[EAM (force field)] Ta2W2Mo (space group I4mm, No. 107): volume per atom = 16.6 Å³/atom
[OFR2] La2Al3Si (space group Pmm2, No. 25): volume per atom = 23.8 Å³/atom
[GGA-PBEsol] WMoGeSi3 (space group Amm2): volume per atom = 13.7 Å³/atom
[optB88-vdW] PtGeS2Se (space group C2/m, No. 12): volume per atom = 23.2 Å³/atom
[PET-OMAD-S (machine-learned potential)] Ag2Ga2GeO6 (space group C2/m, No. 12), at 3 GPa: volume per atom = 12.3 Å³/atom
[HSE06] Ti3W2Al (space group P4/mmm, No. 123): volume per atom = 16.1 Å³/atom
[LDA] SrO2 (space group Cmcm, No. 63): volume per atom = 16.4 Å³/atom [expt.: SrO2 (I4/mmm): volume = 13.76 Å³/atom (diffraction)]
[vdW-DF3-opt1] In5N2P2As (space group R3m, No. 160): volume per atom = 21.8 Å³/atom
[PET-OMat-S (machine-learned potential)] PdSi2 (space group Fm-3m, No. 225): volume per atom = 16.3 Å³/atom
[GGA-PBEsol] CoNiZnGa (space group I-4m2, No. 119): volume per atom = 11.5 Å³/atom
[r²SCAN+rVV10] Li5HF4 (space group R-3m, No. 166), +3% biaxial strain in the (0001) plane: volume per atom = 8.3 Å³/atom
[r²SCAN+D4] Ga4Al2P3As3 (space group P-4m2, No. 115), +4.5% uniaxial strain along [100]: volume per atom = 21.8 Å³/atom
[LDA] YAu2Si2 (space group I4/mmm, No. 139): volume per atom = 17.7 Å³/atom
[PET-MAD-S 1.6 (machine-learned potential)] RbKPdBr4 (space group Pmmm): volume per atom = 35.8 Å³/atom
[rigid-ion Morse (force field)] MgCaO2 (space group R-3m), -2.4% biaxial strain in the (0001) plane: volume per atom = 11.2 Å³/atom
[LDA] rock-salt InN (space group Fm-3m), -2.4% biaxial strain in the (110) plane: volume per atom = 11.8 Å³/atom [expt.: unstrained InN (P63mc): volume = 15.39 Å³/atom (diffraction)]
[r²SCAN] KGeP (space group P3m1, No. 156): volume per atom = 25.2 Å³/atom
[PET-MAD-S 1.6+D3(BJ) (machine-learned potential)] MgZn3SeTe3 (space group R3m): volume per atom = 27.5 Å³/atom
[HSE06] BaAg2SiS2Te2 (space group C2, No. 5): volume per atom = 28.1 Å³/atom
[BLYP] MoWSi2C4 (space group P3m1, No. 156): volume per atom = 12.2 Å³/atom
[PET-OMat-S (machine-learned potential)] TaNb3W2Zn2 (space group I4mm, No. 107): volume per atom = 16.8 Å³/atom
[HSE06] Mo2Cr3Fe (space group R-3m, No. 166), at 12 GPa: volume per atom = 11.9 Å³/atom
[HSE06] CaZn2Sn (space group Fm-3m, No. 225): volume per atom = 21.8 Å³/atom
[optB88-vdW] Ba2GaNbO6 (space group Fm-3m, No. 225): volume per atom = 13.6 Å³/atom
[rVV10] SnGe3SeTe3 (space group Pm, No. 6), -1% biaxial strain in the (001) plane: volume per atom = 29.4 Å³/atom
[GGA-PBEsol] BaTiO3 (space group Amm2, No. 38): volume per atom = 12.7 Å³/atom [expt.: volume = 12.87 Å³/atom (diffraction)]
[GGA-PBEsol] CsKLi2ZrSe4 (space group P2, No. 3): volume per atom = 29.6 Å³/atom
[rigid-ion Morse (force field)] LiNbO3-type ZnTiO3 (space group R3c, No. 161): volume per atom = 10.1 Å³/atom
[HSE06] Ba2Li3Ge (space group R-3m, No. 166) (remark: doubtful: it relaxed to a cell whose proportions differ from the given one's by over 8%): volume per atom = 29.9 Å³/atom
[vdW-DF] Cs2MoO2S2 (space group C2/c, No. 15), -2.4% biaxial strain in the (001) plane: volume per atom = 28.9 Å³/atom
[MACE-MPA-0 (machine-learned potential)] MgZn5S3Se3 (space group P3m1, No. 156), +2.4% biaxial strain in the (0001) plane: volume per atom = 23.3 Å³/atom
[HSE06] Hf2ZnIn (space group P4/mmm, No. 123): volume per atom = 19.8 Å³/atom